Calculated properties

monoclinic Sr2FeTaO6 (strontium iron tantalum oxide) [P21/c, monoclinic], pH: 7 by a Pourbaix diagram (r²SCAN+U, with tabulated energies of ions and oxides) → aqueous decomposition free energy ΔG_pbx at 1.23 V and pH 7 0.15 eV/atom, fraction of non-O, non-H atoms dissolved or released as gas at pH 7 and 1.23 V 50 %, volume of O-bearing solid corrosion products normalized to the volume of material consumed (pH 7, 1.23 V) 0.5
tetragonal Fe3O4 (iron oxide) [I41/amd, tetragonal], pH: 7 by a Pourbaix diagram (r²SCAN+U, with tabulated energies of ions and oxides) → aqueous decomposition free energy ΔG_pbx at 1.23 V and pH 7 0.16 eV/atom, fraction of non-O, non-H atoms dissolved or released as gas at pH 7 and 1.23 V 0.0 %, volume of O-bearing solid corrosion products normalized to the volume of material consumed (pH 7, 1.23 V) 1.0
tetragonal MgRu2O6 (magnesium ruthenium oxide) [P42/mnm, tetragonal], pH: 7 by a Pourbaix diagram (r²SCAN, with tabulated energies of ions and oxides) → aqueous decomposition free energy ΔG_pbx at 1.23 V and pH 7 0.03 eV/atom, fraction of non-O, non-H atoms dissolved or released as gas at pH 7 and 1.23 V 33 %, volume of O-bearing solid corrosion products normalized to the volume of material consumed (pH 7, 1.23 V) 0.7
Ba2LaNiO5 [Ima2], pH: 7 by a Pourbaix diagram (r²SCAN+U, with tabulated energies of ions and oxides) → aqueous decomposition free energy ΔG_pbx at 1.23 V and pH 7 0.61 eV/atom, fraction of non-O, non-H atoms dissolved or released as gas at pH 7 and 1.23 V 100 %, volume of O-bearing solid corrosion products normalized to the volume of material consumed (pH 7, 1.23 V) 0.0